With PBEsol, we obtain for tetragonal PbTiO3 (space group P4mm) (+2% uniaxial strain along [100]) a lowest optical phonon at the zone centre (negative if imaginary) of 74.61 cm⁻¹.

With LDA, we obtain for hexagonal BaBr2 a volume of 31.4 Å³ per atom. Experimentally, BaBr2 (Pnma) has a volume of 33.90 Å³/atom (diffraction).